First-principles data

crystal	space group	method	mean atomic volume [Å3/atom]	lab value
SnSe2	I4/mcm	r2SCAN+rVV10	25.4	SnSe2 (P-3m1): volume 25.64 Å³/atom (diffraction)
Ba5P2O2	Ima2	r2SCAN+rVV10	30.8	-